## MgCd2S3 [P-3m1], -1.5% biaxial strain in the (0001) plane, other dimensions held
r2SCANh results
calculated bandgap energy: 2.00 eV

## spinel CdAl2O4 [Fd-3m]
mBEEF results
calculated bandgap energy: 3.56 eV

## ordered WS0.75Se1.25 [P3m1]
HISS results
calculated bandgap energy: 1.01 eV

## Rb2Mg2AsSb [P4mm]
HSE results
calculated bandgap energy: 1.61 eV

## In2GaAlP4 [Pmm2], on the lattice of In2GaAlAs4
DFT-LDA results
calculated bandgap energy: 0.54 eV
measured: unstrained Al0.25Ga0.25In0.5P (alloy, F-43m): band gap 2.25 eV (disordered alloy, at direct-indirect crossover composition)

## Li3AgGe2O6 [P21]
r²SCAN results
calculated bandgap energy: 1.78 eV

## BaAl2O4 [P6322], +1.8% shear strain between [1-100] and [0001]
GGA-PBEsol results
calculated bandgap energy: 4.00 eV
measured: unstrained BaAl2O4 (P63): band gap 5.8 eV (approximate)

## Ba3PCl3 [Pm-3m]
r²SCAN results
calculated bandgap energy: 1.24 eV

## La2Pd2PBiO2 [P4mm]
r2SCAN+D3(BJ)-ATM results
calculated bandgap energy: 0.00 eV

## ordered ReS1.25Se0.75 [P3m1]
HISS results
calculated bandgap energy: 0.00 eV

## Si7C [I-42m], at 2.5 GPa
GFN1-xTB (tight binding) results
calculated bandgap energy: 0.54 eV

## Hf2Nb2CN2 [Imm2]
HISS results
calculated bandgap energy: 0.00 eV

## Cs2Li4Br5Cl [I-42m]
HSE results
calculated bandgap energy: 5.82 eV

## BiTaO4 [I41/a]
HSE results
calculated bandgap energy: 4.63 eV
measured: BiTaO4 (phase not stated): band gap 2.6 eV

## NbV2SiC4 [P3m1]
optB88-vdW results
calculated bandgap energy: 0.00 eV

## Na2SnZrSe4 [P2/m]
M06-SX results
calculated bandgap energy: 0.39 eV

## ordered Ga0.25Al0.75N [P-4m2], +1% biaxial strain in the (100) plane
evGW0@PBEsol results
calculated bandgap energy: 4.64 eV
measured: Ga0.25Al0.75N (alloy, wurtzite, P63mc): band gap 5.25 eV (film, 300 K, deep-UV photoluminescence)

## Zr4C5 [I4/m], on the lattice of Ti4C5
r²SCAN results
calculated bandgap energy: 0.00 eV

## SrAl3Si [I4mm]
HSE results
calculated bandgap energy: 0.00 eV

## BeZnSeTe [R3m], +4.5% uniaxial strain along [1-100], other dimensions held
DSH results
calculated bandgap energy: 2.45 eV

## ordered In0.2Ga0.8P [R3m]
rev-vdW-DF2 results
calculated bandgap energy: 0.79 eV

## Li2CuBiS4 [I-42m]
HSE results
calculated bandgap energy: 0.86 eV

## Ti2Nb2CN3 [Amm2]
HSE results
calculated bandgap energy: 0.00 eV

## Bi2O3 [R-3c]
r2SCAN+SOC results
calculated bandgap energy: 2.38 eV
measured: Bi2O3 (δ): band gap 2.75 eV (indirect)